tetragonal YMnPdSi2 (#119), (1 0 0) surface, t_film = 4.0 Å by PBEsol → density of states N(E) averaged over approximately EF ± 0.2 eV 0.872 states/eV per atom, largest on-site spin moment 3.096 μ_B
monoclinic CaGa4O7 (#15), Ti substitutional on Ga (site 2 of 2), on 1 of 8 sublattice sites by PBEsol (remark: doubtful) → M_tot per cell 0.169 μ_B, largest on-site spin moment 0.118 μ_B
Zr3Ni4Si2 (P-62m) by PET-OMat-S (machine-learned potential) → bulk modulus B 158 GPa
Ir5Rh4 (I4/mmm), (100) surface, 16.1 Å film by r2SCAN → density of states N(E) averaged over approximately EF ± 0.2 eV 1.146 states/eV per atom
rhombohedral diindium trisulfide (#167), Ni substitutional on In, on 1 of 12 sublattice sites by SevenNet-0 (machine-learned potential) → ΔE_sub 1.57 eV
orthorhombic Bi2OS2 (#67), As substitutional on S (4-fold site), on 1 of 12 sublattice sites by rVV10 → cell parameter a 5.685 Å, unit-cell edge length b 5.668 Å, lattice constant c 14.24 Å, mean dopant–neighbour distance over the 4 closest atoms 2.926 Å, volumetric strain based on volume per atom 0.810 %
B20 NiSi (P213), Bi substituting for Si, 1 in 16 by SG4 → density of states N(E) averaged over approximately EF ± 0.4 eV 0.364 states/eV per atom
trigonal In3Al3P4As2 (#156), Si substitutional on P (site 4 of 4), on 1 of 12 sublattice sites by r2SCAN (remark: doubtful) → M_tot per cell 0.204 μ_B, largest on-site spin moment 0.019 μ_B
Cd4ZnHgS6 (Cm) by r2SCAN → volume per atom 24.5 A^3/atom
monoclinic NiAgCu2Al6 (#8), (0 1 0) surface, t_film = 4.1 Å by PBEsol → vacuum work function 4.58 eV
HfMo11Ge4 (Immm), close pair by r2SCAN → shortest Hf–Hf distance 2.581 Å
Be3Mn4Si3O12Se (P-43n) by PBEsol (remark: not the ground state) → net spin moment 0.87 μB/atom
Ca5CoO6 (C2/m), neutral Ca interstitial, 36-atom cell, from the pure elements by LDA (remark: doubtful: it includes the strain energy of another functional's geometry) → E_f -1.19 eV
orthorhombic IrAl3 (#63), (0 1 0) surface, t_film = 9.5 Å by r2SCAN → surface energy 1.55 J m-2
monoclinic Hf2Se3Te (#6), two-dimensional (2D) nanosheet, 2-layer-thick film by HSE06+D3 → cleavage energy 0.26 J m-2
Ca2Cu4Zn3Al (P-4m2), Pb substituting for Al, 1 in 4 by HISS → density of states N(E) averaged over approximately EF ± 0.4 eV 0.350 states/eV per atom
orthorhombic Fe2HfSi2 (#57) by PBEsol → cell parameter a 7.352 Å, unit-cell edge length b 6.948 Å, lattice constant c 4.975 Å, density ρ 9.053 g cm⁻³, average nearest-neighbor distance ⟨dNN⟩ 2.362 Å, shortest interatomic distance 2.260 Å [lab value: a = 7.445, b = 7.054, c = 5.057 Å (orthorhombic HfFe2Si2 type, powder X-ray diffraction, on the paper's own axes)]
CdGa2O4 (Ama2), Cl substituting for O (site 1 of 3), 1 in 24 by SevenNet-l3i5 (machine-learned potential) → ΔE_sub 1.25 eV
trigonal Cd4Zn4S5Te3 (#156), Se substitutional on S (site 5 of 5), on 1 of 15 sublattice sites by HSE06 → calculated largest Eg near the Fermi energy 0.654 eV, calculated energy gap between occupied and unoccupied states 0.654 eV
hexagonal Na3Ca3AlSb4 (#186), Lu substitutional on Ca, on 1 of 12 sublattice sites by LDA (remark: doubtful) → M_tot per cell 0.077 μ_B, largest on-site spin moment 0.011 μ_B
tetragonal CaAu2Si2 (#139), (1 0 0) surface, t_film = 8.6 Å by HSE06 → vacuum work function 4.24 eV
cubic TiIrPdCu (#216) by r2SCAN → ΔEf -0.53 eV per atom
tetragonal Co2PtAl3 (#123) by MACE-MPA-0 (machine-learned potential) (remark: doubtful: it relaxed to a cell whose proportions differ from the given one's by over 8%) → G_VRH 71.16 GPa, E_Hill 190.2 GPa, stiffness matrix element C11 261.1 GPa, stiffness matrix element C12 147.4 GPa, stiffness matrix element C13 175.4 GPa, stiffness matrix element C33 225.9 GPa
trigonal SrCaAu2Ga2 (#164), (11-20) surface, t_film = 9.1 Å by r2SCAN → average nearest-neighbor distance ⟨dNN⟩ 2.759 Å, film thickness (nucleus to nucleus) 7.379 Å, shortest interatomic distance 2.590 Å